Calculated properties

[EAM (force field)] Mo2Co2Al (space group Immm): volume = 14 Å³ per atom
[PBEsol] monoclinic HfZr2TiN4 (space group No. 5): volume = 11 Å³ per atom
[PBEsol] Cu3VSe2Te2 (space group Cmm2), P1 order: volume = 23 Å³ per atom
[r2SCAN] double perovskite MgLa2GeO6, -3% biaxial strain in the (0001) plane: volume = 11 Å³ per atom
[MACE-MPA-0 (machine-learned potential)] tetragonal Zn2SnSe4 (space group No. 82): volume = 27 Å³ per atom
[r2SCAN] monoclinic Ga4GeSb2Te (space group No. 8): volume = 28 Å³ per atom
[HSE06] Y5CoHg4 (space group P4/mmm): volume = 25 Å³ per atom
[MACE-MPA-0 (machine-learned potential)] tetragonal InAlB2N4 (space group No. 121): volume = 9 Å³ per atom
[PBEsol] Pt2CoRu5Al8 (space group I4/mmm): volume = 13 Å³ per atom
[PBEsol+U] RbNiO6I (space group P312): volume = 15 Å³ per atom
[LDA] monoclinic Zn2Sn2GeO8 (space group No. 12): volume = 12 Å³ per atom
[PET-MAD-S 1.6+D3(BJ) (machine-learned potential)] triclinic C9H5N (space group No. 2), at 2 GPa: volume = 10 Å³ per atom; vs expt.: C9H5N (P-1) at ambient pressure: volume = 11.57 Å³/atom (173 K, diffraction)
[r2SCAN+D3(BJ)] orthorhombic Ga2BPAs2 (space group No. 44): volume = 18 Å³ per atom
[optB88-vdW] tetragonal Al2GeSe (space group No. 122): volume = 25 Å³ per atom
[vdW-DF-cx] orthorhombic CaYCo2Ga (space group No. 44): volume = 18 Å³ per atom
[SevenNet-l3i5 (machine-learned potential)] LaLi2Au3 (space group P4/mmm): volume = 19 Å³ per atom
[CHGNet 0.3.0 (machine-learned potential)] tetragonal HfScIr2 (space group No. 131), +2.4% uniaxial strain along [100]: volume = 17 Å³ per atom
[SCAN+rVV10] SnBi4S7 (space group P-3m1): volume = 26 Å³ per atom
[r2SCAN] tetragonal CsMg4SbAs2 (space group No. 123), +2% biaxial strain in the (100) plane: volume = 30 Å³ per atom
[MACE-MPA-0 (machine-learned potential)] La2NiCuGe2 (space group P-6m2), -1% biaxial strain in the (0001) plane: volume = 22 Å³ per atom
[MACE-MPA-0 (machine-learned potential)] monoclinic Au4Ag2Cd3 (space group No. 12), -2.4% biaxial strain in the (010) plane: volume = 19 Å³ per atom
[r2SCAN] cubic MgIrRhAl (space group No. 216): volume = 14 Å³ per atom
[PBEsol] Sc4AgNi2Hg (space group R-3m): volume = 18 Å³ per atom
[HISS] orthorhombic IrCoZn6 (space group No. 25): volume = 13 Å³ per atom